Simulation summary

monoclinic Sb2Te3 (No. 12) by r2SCAN+rVV10 -> mean atomic volume 33.2 Å³ per atom; vs measured: Sb2Te3 (R-3m): volume 31.97 Å³/atom (302 K, diffraction)
orthorhombic Sr2AuN (No. 63), isolated Al solute atom by r2SCAN (remark: it replaces Sr; with a chemical potential of -0.72 eV for the replaced atom) -> ΔH_sol (elemental solute reference) -2.06 eV
cubic ZnNiCr4S8 (No. 216), neutral sulfur vacancy, Wyckoff 16e, x = 0.87, y = 0.87, z = 0.87, sulfur-rich growth conditions by r2SCAN -> ΔE_f without atomic relaxation 3.46 eV, ΔM_net 2 μ_B
tetragonal Ag2InGaS4 (No. 82), (110) surface plane, AgGaS2 termination above S, from the bulk band edges by HSE06 -> CBM depth below vacuum 4.68 eV
monoclinic ZrO2, complex formed by a lanthanum substitutional on zirconium and a silicon substitutional on zirconium by HSE06 (remark: the host may rearrange around La_Zr–Si_Zr(+1)) -> total magnetic moment in charge state +1 2 μ_B
Cu2FeSnS4 (I-42m), (101) surface, ending in half a plane of Sn over S, from the bulk band edges by r2SCAN -> VBM depth below vacuum 5.32 eV
cubic Y2O3 (Ia-3), Si on Y's site next to Si on Y's site by r2SCAN (remark: the host may rearrange around Si_Y–Si_Y(+4)) -> binding energy of the complex (energy released on pairing) for (Si(Y)–Si(Y))^4+ from Si(Y)^2+ + Si(Y)^2+ 0.25 eV
YAl7N8 (Cm), Y vacancy by r2SCAN with HSE06 band edges -> ε(0/−) − E_v 2.15 eV, E_c − ε(0/−) 2.37 eV, ε(2−/3−) − E_v 3.09 eV, E_c − ε(2−/3−) 1.44 eV